InAuSc₂ (space group P4/mmm, no. 123); PET-MAD-S 1.6 (machine-learned potential) (remark: without LO-TO splitting); highest zone-center phonon: 206 cm⁻¹
ordered GaTe₀.₅Se₀.₅ (space group P6̄m2, no. 187), -1.2% uniaxial strain along [11-20]; vdW-DF2 (remark: without LO-TO splitting); highest zone-center phonon: 258 cm⁻¹
TiHf₂N (space group Immm, no. 71); DFT-r2SCAN (remark: without LO-TO splitting); highest zone-center phonon: 630 cm⁻¹
Zn₂Hg₃CdSe₆ (space group P3m1, no. 156); Stillinger-Weber (force field) (remark: without LO-TO splitting); highest zone-center phonon: 314 cm⁻¹
Na₂Ca₂SbBi (space group P4mm, no. 99); DFT-HSE06 (remark: without LO-TO splitting); highest zone-center phonon: 208 cm⁻¹
TlRuBa₂O₆ (space group Fm3̄m, no. 225), on the lattice of Ba2RuAlO6; DFT-PBEsol (remark: without LO-TO splitting); highest zone-center phonon: 957 cm⁻¹
CsRbAl2S4 (space group C2), -2% uniaxial strain along [010]; DFT-PBEsol (remark: without LO-TO splitting); highest zone-center phonon: 519 cm⁻¹
Rb2AgRhH6 (space group P-3m1), -3% biaxial strain in the (0001) plane; DFT-PBEsol (remark: without LO-TO splitting); highest zone-center phonon: 1833 cm⁻¹
ZrTa2C3 (space group Immm); DFT-HSE06 (remark: without LO-TO splitting); highest zone-center phonon: 654 cm⁻¹
SrAgBi (space group P63/mmc); DFT-r2SCAN (remark: without LO-TO splitting); highest zone-center phonon: 133 cm⁻¹
spinel CdIn2O4 (space group Fd-3m), +1% uniaxial strain along [001], other dimensions held; DFT-HSE06 (remark: without LO-TO splitting); highest zone-center phonon: 602 cm⁻¹
L12 Al₃Ti (space group Pm3̄m, no. 221), +1% uniaxial strain along [110]; DFT (LDA) (remark: without LO-TO splitting); highest zone-center phonon: 356 cm⁻¹
TiMg₆O₈ (space group Fm3̄m, no. 225), +1.5% uniaxial strain along [001], other dimensions held; rigid-ion Morse (force field) (remark: without LO-TO splitting); highest zone-center phonon: 772 cm⁻¹
4H-SnS₂; HSE06+D3 (remark: without LO-TO splitting); highest zone-center phonon: 371 cm⁻¹; vs experimental value: SnS2 (P-3m1): highest zone-centre phonon 339 cm⁻¹ (single crystal, room-temperature far-infrared reflectivity)
Mo₈Ta (space group I4/mmm, no. 139), at 4.5 GPa; EAM (force field) (remark: without LO-TO splitting); highest zone-center phonon: 259 cm⁻¹
HgCu₂SiSe₄ (space group I4̄2m, no. 121), -4.5% biaxial strain in the (001) plane; DFT-r2SCAN (remark: without LO-TO splitting); highest zone-center phonon: 427 cm⁻¹
Sr2InNbO6 (space group Fm-3m); DFT-PBEsol (remark: without LO-TO splitting); highest zone-center phonon: 848 cm⁻¹
IrCeSi₃ (space group I4mm, no. 107); DFT-PBEsol (remark: without LO-TO splitting); highest zone-center phonon: 413 cm⁻¹
SnBaK₄Se₂Te₂ (space group Pm, no. 6); DFT-PBEsol (remark: without LO-TO splitting); highest zone-center phonon: 228 cm⁻¹
ZnSrC₂O₆ (space group R3̄, no. 148); BLYP (remark: without LO-TO splitting); highest zone-center phonon: 1328 cm⁻¹
TlF (space group P4/nmm, no. 129), at 2 GPa; vdW-DF3-opt2 (remark: without LO-TO splitting); highest zone-center phonon: 217 cm⁻¹
FeAs₂ (space group Pnnm, no. 58), at 8 GPa; DFT-PBEsol (remark: without LO-TO splitting); highest zone-center phonon: 371 cm⁻¹
Zn4GaSn (space group Pmmm); PET-OMat-S (machine-learned potential) (remark: without LO-TO splitting); highest zone-center phonon: 152 cm⁻¹
SiS₂ (space group Pna2₁, no. 33), +0.75% biaxial strain in the (001) plane; PET-OMAD-S (machine-learned potential) (remark: without LO-TO splitting); highest zone-center phonon: 559 cm⁻¹; vs experimental value: unstrained SiS2 (bulk chain structure of edge-sharing tetrahedra, Ibam): highest zone-centre phonon 630 cm⁻¹ (Raman)